{"compound": "MgPdRhSc", "space_group": "No. 216", "system": "(110) slab, 11.2 Å thick layer", "method": "HSE06", "D(E) averaged from about 0.2 eV below to about 0.2 eV above EF [states/eV per atom]": 0.348}
{"compound": "In2LaRh", "space_group": "No. 63", "system": "(001) slab, 11.9 Å thick layer", "method": "PBEsol", "D(E) averaged from about 0.2 eV below to about 0.2 eV above EF [states/eV per atom]": 0.656}
{"compound": "ordered In0.4Al0.6P0.8Sb0.2", "space_group": "No. 160", "method": "sX-LDA", "calculated energy band gap [eV]": 0.78}
{"compound": "AlCaCu", "space_group": "No. 157", "system": "aluminum-site zinc (Zn_Al), substitution level 1/9", "method": "OFR2", "D(E) averaged from about 0.4 eV below to about 0.4 eV above EF [states/eV per atom]": 0.541}
{"compound": "Br4CoCu2", "space_group": "No. 121", "system": "(101) slab, 9.9 Å thick layer", "method": "HISS", "calculated energy band gap [eV]": 3.71}
{"compound": "Au2Ag2In", "space_group": "R3m", "system": "neutral Ag vacancy (next to 9 Ag and 3 In), 35-atom cell, from the pure elements", "method": "r²SCAN+D3(BJ)-ATM", "formation enthalpy [eV]": 0.71}
{"compound": "CuO", "space_group": "P42/mmc", "system": "Cr substituting for Cu, 1 in 16", "method": "r2SCAN", "ΔE_sub [eV]": -3.90}
{"compound": "Co2Ni4Pd3", "space_group": "No. 12", "method": "LDA", "magnetic moment [μB/atom]": 0.81}
{"compound": "Ir4Ru", "space_group": "No. 87", "system": "(100) slab, 9.0 Å thick layer", "method": "LDA", "remark": "doubtful: it includes the strain energy of another functional's geometry", "γ_surf [J m⁻²]": 3.89}
{"compound": "KORbS2Sn2", "space_group": "No. 12", "method": "TASK", "electron effective mass m* [mₑ]": 0.32}
{"compound": "Cu2CdSiS2Se2", "space_group": "Fmm2", "system": "(110) surface, 11.1 Å film", "method": "HISS", "calculated energy band gap [eV]": 1.92}
{"compound": "ordered Sr0.5Ca0.5CuP", "space_group": "No. 164", "method": "LDA", "calculated energy band gap [eV]": 0.00}
{"compound": "MoS4Ta", "space_group": "No. 51", "system": "2D sheet, 3-layer", "method": "LDA", "D(E) averaged from about 0.2 eV below to about 0.2 eV above EF [states/eV per atom]": 0.477}
{"compound": "MoTaTe4", "system": "2D sheet", "method": "LDA", "D(E) averaged from about 0.4 eV below to about 0.4 eV above EF [states/eV per atom]": 0.465}
{"compound": "F6MgMnRb2", "space_group": "No. 123", "method": "PBEsol+U", "remark": "not the ground state", "mean atomic volume [Å^3/atom]": 14.4}
{"compound": "ordered TiPtSe3.5Te0.5", "space_group": "No. 6", "system": "platinum-site molybdenum (Mo_Pt) (next to 5 Se and 1 Te), substitution level 1/4", "method": "r²SCAN+rVV10", "a [Å]": 6.223, "b-axis lattice constant [Å]": 3.659, "cell length c [Å]": 11.89, "doped-site bond distance d_avg, averaged over the 6 nearest neighbours [Å]": 2.585, "per-atom volume change ΔV/V0 [%]": -0.092}
{"compound": "Co3CrMg2S8", "space_group": "No. 166", "system": "neutral magnesium vacancy defect (Vac_Mg), supercell of 28 atoms", "method": "PBEsol+DMFT", "remark": "not the ground state", "highest long-lived on-site d-electron moment in the paramagnetic (PM) phase [Bohr magnetons]": 3.097, "maximum equal-time d-shell moment [Bohr magnetons]": 3.322}
{"compound": "BGa2LaRu2", "space_group": "No. 123", "system": "neutral gallium antisite on the boron site (Ga_B), supercell of 24 atoms", "method": "r2SCAN", "D(E) averaged from about 0.4 eV below to about 0.4 eV above EF [states/eV per atom]": 0.302}
{"compound": "O2Zr", "space_group": "No. 29", "method": "rigid-ion Morse (force field)", "mean atomic volume [Å^3/atom]": 11.4, "measured": "volume 11.28 Å³/atom (diffraction)"}
{"compound": "NO3Sr2Ta", "space_group": "No. 63", "system": "nitrogen-site phosphorus (P_N), 16.7% P substitution", "method": "r2SCAN", "calculated max. energy gap near EF [eV]": 0.940, "calculated gap between the highest occupied and lowest unoccupied levels [eV]": 0.940}
{"compound": "Ag2Au2Mg3", "space_group": "No. 166", "system": "(0001) slab, 20.1 Å thick layer", "method": "HSE06", "remark": "doubtful", "D(E) averaged from about 0.2 eV below to about 0.2 eV above EF [states/eV per atom]": 0.228}
{"compound": "MgY2AlN", "space_group": "P4/mmm", "method": "r2SCAN", "a [Å]": 4.798, "cell length c [Å]": 4.294}
{"compound": "Ga2AlAs3", "space_group": "Cc", "system": "(010) surface, 6.9 Å film", "method": "LDA", "electron affinity χ [eV]": 4.09}
{"compound": "U3Ru2RhSn3", "space_group": "P-6", "method": "r2SCAN", "remark": "doubtful", "enthalpy of formation [eV/atom]": -0.47}
{"compound": "Fe7Ta6 μ phase", "system": "(10-11) slab, 8.2 Å thick layer", "method": "r2SCAN", "work function φ [eV]": 4.18}
{"compound": "CaCuPdZn", "space_group": "No. 160", "system": "calcium-site strontium (Sr_Ca), substitution level 1/8", "method": "r2SCAN", "ΔE_sub [eV]": 0.08}
{"compound": "Cu10SrZr", "space_group": "No. 47", "system": "copper-site zinc (Zn_Cu) (site 2 of 5), substitution level 1/20", "method": "r2SCAN", "ΔE_sub [eV]": -0.30}
{"compound": "ordered Mg0.6Cd0.2Zn0.2S0.6Se0.4", "space_group": "No. 8", "method": "sX-LDA", "calculated energy band gap [eV]": 2.71}
{"compound": "BiNiSe", "space_group": "No. 198", "method": "OFR2", "D(E) averaged from about 0.4 eV below to about 0.4 eV above EF [states/eV per atom]": 0.502}
{"compound": "SrZn2", "space_group": "No. 194", "system": "(10-10) slab, 5.0 Å thick layer", "method": "HSE12s", "remark": "doubtful: it includes the strain energy of another functional's geometry", "γ_surf [J m⁻²]": 0.45}
{"compound": "In4Rh3", "space_group": "No. 166", "system": "(0001) slab, 21.7 Å thick layer", "method": "r2SCAN", "D(E) averaged from about 0.2 eV below to about 0.2 eV above EF [states/eV per atom]": 0.462}
{"compound": "Mg4Pd2Sn5", "space_group": "P2/m", "system": "neutral Sn vacancy (site 2 of 3), 33-atom cell, from the pure elements", "method": "r2SCAN", "remark": "doubtful", "formation enthalpy [eV]": 0.46}